First-principles data

Within GGA-PBEsol, hexagonal mercury sulfide (P6₃mc) (-1.5% (101̄0) biaxial strain, out-of-plane dimension fixed) is found to have a total energy per atom referenced to zero strain of 5.000 meV/atom and a ⟨σ∥⟩ (tension positive) of -2.093 GPa.
Within PET-OMat-S+D3(BJ) (machine-learned potential), cubic Hf₃PbO₄H₆ (Fm3̄m) (pressurized to 12 GPa) is found to have a volume per atom of 9.7 A^3/atom.
NbP (P-6m2) was studied in GGA-PBEsol, where its density of states within about 0.2 eV of the Fermi energy equals 0.252 states/eV per atom, its average Fermi velocity equals 3.161 10⁵ m/s, its modulus of rigidity (Hill average) equals 120.2 GPa, its VRH Young's modulus equals 300.4 GPa, its ΔE relative to I41md equals 9.91 meV/atom and its Hill-averaged Poisson ratio equals 0.249.
tetragonal AlCuCoW (P4mm) (uniaxial strain ε = -1% along [100]) was studied in r²SCAN, where its lattice constant c equals 6.517 Å, its D_calc equals 10.96 g/cm³, its average nearest-neighbor distance ⟨dNN⟩ equals 2.463 Å, its shortest Cu nearest-neighbour distance equals 2.473 Å, its d_max from Cu to its first coordination shell equals 2.826 Å and its average Poisson strain equals 0.374 %.
Within GGA-PBE, orthorhombic Sn₄WTi (Fdd2) is found to have a calculated Eg of 0.00 eV.
NaGa4 (I4/mmm) was studied in r²SCAN, where its volume per atom equals 19.8 A^3/atom. Experimentally, NaGa4 (I4/mmm) has a volume of 20.17 Å³/atom (diffraction).
Within DFT-LDA, alpha-germanium selenide (Pnma) is found to have a me* of 0.22 m_e.
orthorhombic Cd₃Mg₂O₅ (Imm2) (cell parameters taken from Mg₂Zn₃O₅) was studied in r²SCAN, where its me* equals 0.25 m_e.
orthorhombic SnSiO₄ (Cmmm) (biaxial ε∥ = +0.5%, (010) plane) was studied in GGA-PBEsol, where its me* equals 0.26 m_e.
Within r2SCAN+D3(BJ)-ATM, rock-salt MgS (Fm-3m) (at 2.5 GPa) is found to have a ⟨ε∞⟩ of 4.920, a polarization-averaged long-wavelength refractive index of 2.218 and a birefringence Δn (ne − no) of 0.000. Measurements on MgS (B1, Fm-3m) at ambient pressure find a refractive index of 2.271 (at 589 nm). Measurements on MgS (rock-salt, Fm-3m) at ambient pressure find an electronic permittivity of 5.11.
Within PET-OMAD-S (machine-learned potential), Cd2SeTe (P-4m2) is found to have a modulus of rigidity (Hill average) of 13.63 GPa, a VRH Young's modulus of 37.14 GPa, an elastic modulus C11 of 69.23 GPa, an elastic modulus C12 of 27.18 GPa, an elastic modulus C13 of 39.08 GPa and an elastic modulus C33 of 55.86 GPa.
Within vdW-DF-cx, tetragonal PbSnBa₂O₆ (P4/mmm) is found to have a calculated Eg of 0.00 eV.
Within DFT-LDA, Ta2WMo3C6 (Cm) is found to have a calculated Eg of 0.00 eV.
trigonal SnAsBr (P3m1) was studied in optB88-vdW, where its calculated lowest direct band-gap energy E_dir equals 0.789 eV.
LaTaO4 (C2/c) was studied in PET-OMAD-S (machine-learned potential), where its volume per atom equals 13.9 A^3/atom. Experimentally, LaTaO4 (Cmc21) has a volume of 13.72 Å³/atom (diffraction).
Within r²SCAN, trigonal Ca₂Mg₄AsBi₃ (P3m1) (remark: doubtful) is found to have a me* of 0.11 m_e.
orthorhombic iron vanadate (Cmmm) was studied in GGA-PBE, where its volume per atom equals 9.5 A^3/atom. Measurements on FeVO4 (Cmcm) find a volume of 11.86 Å³/atom (diffraction).
trigonal In₂GaSb₂As (P3m1) was studied in DFT-LDA, where its enthalpy of formation equals -0.07 eV per atom.
Within GGA-PBEsol, L10 TiGa (P4/mmm) (+1.6% biaxial strain in the (001) plane) is found to have a strain component in the direction normal to (001) of -1.458 %.
Within r²SCAN, cubic FeMo₄S₈ (F4̄3m) is found to have a density of states within about 0.4 eV of the Fermi energy of 0.481 states/eV per atom, a spin polarization P close to the Fermi level of 10.49 % and a largest local spin magnetic moment μ_spin of 3.547 Bohr magnetons.
Within GGA-PBEsol, monoclinic SnHfO₄ (Cm) is found to have an enthalpy of formation of -2.54 eV per atom.
Within GGA-PBEsol, tetragonal WHfO₅ (I4mm) is found to have a volume per atom of 19.2 A^3/atom.
monoclinic Mg₂GeO₂S₂ (Cm) (biaxial ε∥ = +2.4%, (001) plane) was studied in MACE-MPA-0 (machine-learned potential), where its volume per atom equals 16.3 A^3/atom.
GaAlN2 (R-3m) (+2% biaxial strain in the (0001) plane, other dimensions held) was studied in GGA-PBEsol, where its lowest optical-branch frequency at the BZ center (negative for an imaginary mode) equals 174.6 cm^-1, its ⟨ε∞⟩ equals 6.606, its polarization-averaged long-wavelength refractive index equals 2.570 and its birefringence Δn (ne − no) equals -0.019. Experimentally, Al0.5Ga0.5N (alloy, P63mc) has an electronic permittivity of 4.4 (film, in the basal plane, infrared ellipsometry).
Within PET-OMat-S (machine-learned potential), trigonal Hg₆SSe₂Te₃ (P3m1) (+5.4% [0001]/[11̄00] shear strain) is found to have a total energy per atom referenced to zero strain of 3.527 meV/atom and a shear stress of 0.618 GPa.
tetragonal TaRuBa₂O₆ (P4/mmm) (+3.6% (001) biaxial strain, out-of-plane dimension fixed) was studied in DFT-LDA, where its total magnetic moment per atom equals 0.12 μ_B/atom.
LiH2OCl (Cmcm) was studied in HSE, where its calculated lowest direct band-gap energy E_dir equals 6.819 eV.
Within PBE+D4, trigonal GaIn₃Se₃S (P3m1) is found to have a me* of 0.09 m_e.
tetragonal ZrNbSr₂O₆ (I4/m) was studied in GGA-PBEsol, where its enthalpy of formation equals -3.17 eV per atom.
Within r²SCAN, orthorhombic Ti₂ZrBa₃O₉ (Pmm2) (pressurized to 3 GPa) (remark: doubtful) is found to have a hole effective mass mh* harmonically averaged over directions of 1.322 m_e.
orthorhombic AlIn₂N₃ (Cmc2₁) was studied in HSE06@PBE, where its calculated Eg equals 1.85 eV.
Within GGA-PBEsol, cubic GaMn₃ (Fm3̄m) (↑↓↑↓ spin stacking of (110) planes) is found to have a volume per atom of 11.4 A^3/atom.